Simulation summary

## Sc3AlN2 (space group P6_3/mmc)
r²SCAN results
volume: 14.5 Å³/atom

## Fe5(PO4)4 (space group P-1)
r2SCAN+U, with HSE06's ε∞ results
static dielectric constant: 8.3

## BaLaSn (space group I4/mmm)
r2SCAN, with independent particles results
film's extinction coefficient k at 193 nm: 1.82
film's refractive index n at 193 nm: 0.76
thickness for an optical density of 3 at 193 nm: 63 nm

## Mn2FeZnN (space group P4/mmm)
r²SCAN results
net magnetic moment: 0.00 μB/atom

## NaMn2(PO4)(P2O7) (space group C2/c)
HSE results
theoretical least direct gap: 2.95 eV

## monazite lanthanum phosphate
HSE results
theoretical band gap: 7.49 eV
expt.: band gap = 8.7 eV

## orthorhombic lithium thiogallate, temperature: 300, mass of: Li, mass: 63.5
Boltzmann equation in r2SCAN, with Li's mass set to 63.5 results
share of the lattice thermal conductivity that is tunnelling between modes at 300 K by the Boltzmann equation in r2SCAN, with one element's mass changed: 2.39 %
share of the heat-carrying phonons' scattering that is by four-phonon collisions at 300 K by the Boltzmann equation in r2SCAN, with one element's mass changed: 9.6 %
free path beyond which half of the heat is carried at 300 K by the Boltzmann equation in r2SCAN, with one element's mass changed: 124.3 nm
lattice thermal conductivity along a at 300 K by the Boltzmann equation in r2SCAN, with one element's mass changed: 6.21 W/(m K)
lattice thermal conductivity along b at 300 K by the Boltzmann equation in r2SCAN, with one element's mass changed: 6.03 W/(m K)
lattice thermal conductivity along c at 300 K by the Boltzmann equation in r2SCAN, with one element's mass changed: 6.89 W/(m K)

## CoGe2 (space group Fm-3m), (331) surface, no spin
r²SCAN results
work function: 4.74 eV

## Ba2CuGe2O7 (space group P-42_1m)
Boltzmann equation in r2SCAN+U results
mean width of the phonons, as a share of their frequency, at 300 K by the Boltzmann equation in r2SCAN+U: 9.41 %

## Sc3GeS2 (space group Immm), (103)-oriented surface
r²SCAN results
work function: 3.40 eV

## Ca3Ni4Sn4 (space group Immm)
r²SCAN results
ratio of the second-greatest to the greatest of the three principal plasma energies: 0.86
share of sunlight that a flat surface absorbs: 45 %
transmittance of daylight through a film 10 nm thick: 37 %
plasmonic quality −ε1/ε2 at 633 nm: 0.28
reflectance at 633 nm: 53 %
contrast of the reflectance between polarisations at 633 nm: 8 points

## IrAl3 (space group P6_3/mmc), (10-10)-oriented surface
r²SCAN results
surface energy: 1.27 J/m2

## HfNbN (space group P4/nmm)
GGA-PBEsol results
net magnetic moment: 0.00 μB/atom

## TlSbP2S6 (space group P2_1)
r2SCAN+rVV10 results
volume: 24.2 Å³/atom

## Ti6Ga2C (space group P-3m1), (0001)-oriented surface
r²SCAN results
work function: 4.21 eV

## AsSe2 (space group P21)
r2SCAN+rVV10 results
theoretical Kane energy of the transition across the least direct gap: 0.30 eV
theoretical height of the onset of absorption above the band gap: 0.23 eV

## LiV3O6 (space group R3)
r2SCAN+U results
largest longitudinal piezoelectric strain coefficient: 8.0 pC/N
largest longitudinal piezoelectric stress coefficient: 1.73 C/m²
largest transverse coefficient e31,f of a clamped film: 1.41 C/m²
hydrostatic piezoelectric coefficient: 2.07 pC/N
largest piezoelectric shear coefficient: 13.7 pC/N

## corundum-type indium oxide (space group R-3c)
r2SCAN with the gap of HSE06, with independent particles results
highest principal refractive index at 532 nm: 2.12

## Ba2Ca2Bi2S (space group I4/mmm)
G0W0 from r2SCAN, with spin-orbit coupling where it matters, at 300 K results
density-of-states mass of the holes by G0W0: 0.41 mₑ

## Sr2ZnGe2O7 (space group P-421m)
r2SCAN+rVV10 results
volume: 14.6 Å³/atom
expt.: volume = 14.84 Å³/atom (diffraction)

## hexagonal YGaO3 (space group P6_3cm)
an optimally tuned hybrid (PBE-based, with a spin-orbit correction) results
theoretical excess of the least direct gap over the band gap, by the optimally tuned hybrid: 0.03 eV

## Hf3InO (space group Cmcm), (023)-oriented surface
r²SCAN results
surface energy: 1.65 J/m2

## orthorhombic zinc monoarsenide
r2SCAN, of the electrons alone, at long wavelengths results
birefringence: 0.362
refractive index: 4.060

## Cs2Pd3Bi2 (space group C2/m)
r2SCAN+rVV10 results
plasma frequency along a: 2.59 eV
plasma frequency along b: 4.31 eV
plasma frequency along c: 1.95 eV
highest plasma frequency of any direction: 4.31 eV